First-principles data

- orthorhombic BaI2 (Pnma): LAK heat of formation -2.01 eV per atom; vs experiment: formation enthalpy = -605.4 kJ/mol (C23, 298 K)
- alpha-lithium orthoborate: PBE0 heat of formation -2.34 eV per atom
- WCl4 (C2/m): PBE+U calculated minimum vertical gap between the valence and conduction bands 1.44 eV
- C15 TaV2 (Fd-3m, No. 227): DFT-HSE06 magnetic moment 0.15 μ_B/atom
- monoclinic cesium dihydrogen phosphate (P21/m, No. 11): vdW-DF2 bulk modulus K 24 GPa
- Br5RbSn2 (I4/mcm, No. 140): BEEF-vdW heat of formation -1.11 eV per atom
- α-manganese(II) sulfide: RPBE a-axis length 5.209 Å; vs experiment: a = 5.223 Å (rock salt, 298 K, X-ray diffraction)
- alpha-quartz-type gallium arsenate: r2SCAN+D3, Reuss's bound, as under hydrostatic pressure bulk modulus K 38 GPa
- hexagonal tungsten carbide (P-6m2, No. 187): HSEsol bulk modulus K 441 GPa; vs experiment: bulk modulus = 439 GPa (hexagonal)
- beta-triniobium octabromide: revTPSS (remark: it relaxed far from the starting structure) V/N 28.5 Å³ per atom; vs experiment: volume = 25.64 Å³/atom (diffraction)
- spinel cadmium chromium selenide: r2SCAN0 shear modulus (isotropic average) 31.1 GPa, isotropic Young's modulus 82.3 GPa, polycrystalline Poisson's ratio ν 0.322, stiffness matrix element C11 104 GPa, stiffness matrix element C12 63.7 GPa, stiffness matrix element C13 63.7 GPa
- calcium fluoride (CaF2) (Fm-3m, No. 225): LAK bulk modulus K 94 GPa; vs experiment: bulk modulus = 81 GPa (fluorite, isothermal, diamond anvil cell XRD)
- iron chromite (FeCr2O4) (Fd-3m, No. 227): r2SCAN0 stiffness matrix element C33 270 GPa, stiffness matrix element C44 97.1 GPa, stiffness matrix element C66 97.1 GPa; vs experiment: C44 = 116.7 GPa (chromite, single crystal, 298 K)
- spinel CdCr2O4 (Fd-3m): HSEsol highest Γ-point phonon frequency including LO-TO splitting 719 cm^-1
- lead metasilicate (PbSiO3) (P2/c, No. 13): revTPSS heat of formation -2.18 eV per atom; vs experiment: formation enthalpy = -273.83 kcal/mol (alamosite)
- LiV3O8 (P21/m): B3LYP V/N 11.7 Å³ per atom; vs experiment: volume = 11.48 Å³/atom (diffraction)
- monoclinic WO2 (P21/c): PBE+U magnetic moment 0.67 μ_B/atom
- Ru3Sn7 (Im-3m, No. 229): BLYP heat of formation 0.01 eV per atom
- NaMgF3 (Pnma): revTPSS bulk modulus K 70 GPa; vs experiment: bulk modulus = 75.6 GPa (single crystal, Brillouin scattering)
- bertrandite (Be4H2O9Si2): DFT-HSE06 calculated band gap 7.74 eV
- tetragonal zinc phosphide: HSEsol V/N 18.1 Å³ per atom; vs experiment: volume = 18.59 Å³/atom (diffraction)
- lead tetraborate (PbB4O7) (Pmn21, No. 31): vdW-DF2 V/N 9.1 Å³ per atom; vs experiment: volume = 8.58 Å³/atom (293 K, diffraction)
- Cr2O8Sr3 (R-3m, No. 166), geometry: r2SCAN+U: DFT-HSE06 (remark: on the structure from r²SCAN+U) optical permittivity ε_opt 3.68
- SrGe2 (P-3m1): HSEsol a-axis length 4.079 Å, unit-cell edge length c 5.124 Å; vs experiment: a = 4.104, c = 5.165 Å (diffraction)
- fayalite (iron orthosilicate): HSEsol shear modulus (isotropic average) 52.8 GPa, isotropic Young's modulus 142 GPa, polycrystalline Poisson's ratio ν 0.341, stiffness matrix element C11 183 GPa, stiffness matrix element C12 104 GPa, stiffness matrix element C13 105 GPa; vs experiment: shear modulus = 51 GPa (fayalite, 298 K, polycrystalline average), Young's modulus = 141 GPa (296 K, from the bulk modulus and Poisson's ratio measured by Chung), Poisson's ratio = 0.336 (olivine, single crystal, 298 K, Hill average of single-crystal constants, resonance)
- CoSn-type PbRh: DFT-HSE06 heat of formation -0.27 eV per atom; vs experiment: formation enthalpy = -33 kJ/mol (high-temperature direct synthesis calorimetry)
- alpha-BiB3O6 (C2): revPBE+D3 a-axis length 7.262 Å, b-axis length 4.881 Å, unit-cell edge length c 6.536 Å, unit cell parameter beta 104.88 deg; vs experiment: a = 7.12, b = 4.995, c = 6.508 Å (four-circle X-ray diffraction, on the paper's own axes)
- cubic nickel disulfide: rVV10 a-axis length 5.711 Å; vs experiment: a = 5.676 Å (pyrite)
- RbBi2 (Fd-3m): r2SCAN+rVV10 longitudinal sound velocity 2.51 km/s, shear-wave speed 1.19 km/s, Debye temperature TD 120 K; vs experiment: Debye temperature = 127 K (single crystal, calorimetric, low-temperature specific heat)
- sodium trititanate (Na2Ti3O7) (P21/m, No. 11): DFT-r2SCAN calculated minimum vertical gap between the valence and conduction bands 3.57 eV; vs experiment: optical gap = 3.7 eV (pristine, undoped, UV-vis diffuse reflectance)
- gray antimony (Sb): rVV10 V/N 33.0 Å³ per atom; vs experiment: volume = 29.99 Å³/atom (78 K, diffraction)
- CsTe3TmZn (Cmcm, No. 63), based on the r²SCAN-rVV10 crystal structure: CAM-B3LYP (remark: 4f levels left out) calculated minimum vertical gap between the valence and conduction bands 4.63 eV